compound & symmetry & system & theory & result & measured \\
\hline
TiSi$_4$C$_5$ & #8 & substitutional B impurity at the Si site (site 4 of 4), on 1 of 12 sublattice sites & r2SCAN & cell length a 10.35 Å; lattice constant b 3.090 Å; cell length c 7.668 Å; mean distance between the dopant and its 4 nearest neighbours 1.752 Å; change in average atomic volume -2.186 % & - \\
Rb2CaZn2Se4 & C2/m & - & r2SCAN & cell length a 15.91 Å; lattice constant b 4.160 Å; cell length c 8.120 Å & - \\
LaGa$_2$Al$_2$ & #139 & - & r2SCAN & cell length a 4.282 Å; cell length c 11.06 Å & a = 4.276, c = 11.16 Å (BaAl4 type, approximate composition, end of homogeneity range) \\
NbN (niobium nitride) & #109 & - & r2SCAN & cell length a 2.905 Å; cell length c 10.31 Å; crystal density 8.168 g/cm3; mean nearest-neighbour distance 2.219 Å; shortest interatomic contact 2.219 Å & NbN (B1 (NaCl), Fm-3m): density = 8.43 g/cm³ \\
Cd$_6$S$_5$Se & #1 & - & r2SCAN & cell length a 5.920 Å; lattice constant b 7.249 Å; cell length c 8.371 Å & - \\
Zn$_2$Sn$_2$PSb$_3$ & #5 & substitutional In impurity at the Zn site, on 1 of 8 sublattice sites & r2SCAN & cell length a 13.78 Å; lattice constant b 6.215 Å; cell length c 6.198 Å; mean distance between the dopant and its 4 nearest neighbours 2.765 Å; change in average atomic volume 2.439 % & - \\
NaLi2CrO4 & I-42m & - & r2SCAN & cell length a 4.938 Å; cell length c 7.352 Å; crystal density 2.832 g/cm3; mean nearest-neighbour distance 1.848 Å; shortest interatomic contact 1.701 Å & - \\
Rb$_2$AsP$_2$ & #69 & substitutional Pb impurity at the As site, on 1 of 6 sublattice sites & r2SCAN & cell length a 9.346 Å; lattice constant b 9.802 Å; cell length c 14.84 Å; mean distance between the dopant and its 2 nearest neighbours 2.627 Å; change in average atomic volume 1.961 % & - \\
ordered HgSe$_{0.25}$Te$_{0.75}$ & #115 & - & r2SCAN & cell length a 4.628 Å; cell length c 12.75 Å & - \\
Ag2Cu5 & I4/mmm & - & r2SCAN & cell length a 2.786 Å; cell length c 23.70 Å; crystal density 9.632 g/cm3; mean nearest-neighbour distance 2.537 Å; shortest interatomic contact 2.467 Å & - \\
tetragonal CaF8LiU & I-4 & substitutional Mo impurity at the U site, 1-in-4 replacement & PBEsol & cell length a 5.202 Å; cell length c 10.69 Å; mean distance between the dopant and its 8 nearest neighbours 1.999 Å; change in average atomic volume -3.126 % & - \\
paraguanajuatite (bismuth(III) selenide) & - & - & r2SCAN+D3(BJ) & cell length a 4.143 Å; cell length c 29.30 Å & a = 4.14, c = 28.701 Å (rhombohedral, 300 K, hexagonal setting, powder XRD) \\
TiZrCN & #99 & - & r2SCAN & cell length a 3.180 Å; cell length c 8.975 Å & - \\
NbRhNi$_2$ & #59 & substitutional Ru impurity at the Rh site, on 1 of 8 sublattice sites & r2SCAN & cell length a 4.239 Å; lattice constant b 5.263 Å; cell length c 4.621 Å; mean distance between the dopant and its 12 nearest neighbours 2.628 Å; change in average atomic volume -0.008 % & - \\
ZnIn$_2$GeN$_4$ & #121 & - & r2SCAN & cell length a 4.775 Å; cell length c 9.391 Å & - \\
CaPdCuGa2 & I-4m2 & - & r2SCAN & cell length a 4.298 Å; cell length c 9.958 Å; crystal density 6.310 g/cm3; mean nearest-neighbour distance 2.633 Å; shortest interatomic contact 2.469 Å & - \\
hawleyite (cadmium sulphide) & - & - & HSE06 & cell length a 5.886 Å; crystal density 4.706 g/cm3; mean nearest-neighbour distance 2.549 Å; average distance from Cd to its 4 nearest neighbors 2.549 Å & a = 5.83 Å (zincblende, 300 K), density = 4.82 g/cm³ (cubic) \\
delta-FeAl$_3$Si$_2$ & #60 & substitutional Zn impurity at the Fe site, 12.5% Zn doping & r2SCAN & cell length a 6.022 Å; lattice constant b 6.021 Å; cell length c 9.559 Å; mean distance between the dopant and its 10 nearest neighbours 2.608 Å; change in average atomic volume 1.576 % & - \\
gamma-InSe & R3m & Au substituting for Se (site 2 of 2), 1 in 14 & r2SCAN+D3(BJ) & cell length a 4.018 Å; cell length c 24.72 Å; mean distance between the dopant and its 3 nearest neighbours 2.737 Å; change in average atomic volume -2.863 % & - \\
NbRuNiAl & I-4m2 & - & r2SCAN & cell length a 4.020 Å; cell length c 6.930 Å & - \\
ScPdAuCu & #119 & substitutional Ag impurity at the Pd site, on 1 of 8 sublattice sites & r2SCAN & cell length a 3.969 Å; cell length c 8.041 Å; mean distance between the dopant and its 12 nearest neighbours 2.840 Å; change in average atomic volume 0.628 % & - \\
Fe$_3$PtNi$_2$ & - & slab cut parallel to the (110) plane, with a thickness of about 7 Å, orientation given in the ordered crystal's own axes & PBEsol & cell length a 3.646 Å; lattice constant b 10.61 Å; mean nearest-neighbour distance 2.439 Å; distance between the outermost atomic planes 5.724 Å & - \\
Ti$_3$Rh$_2$In$_3$ & #189 & - & r2SCAN & cell length a 7.276 Å; cell length c 3.070 Å & - \\
SnGe$_6$Se$_3$Te$_4$ & #8 & - & rVV10 & cell length a 7.285 Å; lattice constant b 4.201 Å; cell length c 25.62 Å & - \\
1T-platinum ditelluride & - & substitutional Cl impurity at the Te site, on 1 of 18 sublattice sites & r2SCAN & cell length a 4.027 Å; cell length c 5.617 Å; mean distance between the dopant and its 3 nearest neighbours 2.772 Å; change in average atomic volume 0.469 % & - \\
ZnGa4As4S & R3m & Te substituting for As (site 3 of 4), 1 in 16 & r2SCAN & cell length a 4.018 Å; cell length c 48.77 Å; mean distance between the dopant and its 4 nearest neighbours 2.675 Å; change in average atomic volume 2.387 % & - \\
NpCu2Ge2 & I4/mmm & - & PBEsol & cell length a 3.997 Å; cell length c 10.21 Å & - \\
ordered In$_{0.5}$Al$_{0.5}$As & #38 & - & PBEsol & cell length a 15.60 Å; lattice constant b 5.331 Å; cell length c 5.915 Å & - \\
SrAgCu$_2$Sb$_2$ & #164 & substitutional Ga impurity at the Sb site, on 1 of 8 sublattice sites & r2SCAN & cell length a 4.416 Å; cell length c 7.726 Å; mean distance between the dopant and its 10 nearest neighbours 2.925 Å; change in average atomic volume -1.823 % & - \\
Mg$_7$Pt$_2$Au$_2$ & #44 & substitutional Li impurity at the Mg site (next to 1 Au, 8 Mg and 3 Pt), 4.76% Li doping & r2SCAN & cell length a 4.277 Å; lattice constant b 12.57 Å; cell length c 7.347 Å; mean distance between the dopant and its 12 nearest neighbours 2.918 Å; change in average atomic volume -1.093 % & - \\
V3Ni & Pm-3n & Ti substituting for Ni, 1 in 8 & r2SCAN & cell length a 4.667 Å; mean distance between the dopant and its 12 nearest neighbours 2.647 Å; change in average atomic volume 1.709 % & - \\
BaCaPb & Pnma & - & r2SCAN & cell length a 8.945 Å; lattice constant b 5.362 Å; cell length c 9.729 Å & - \\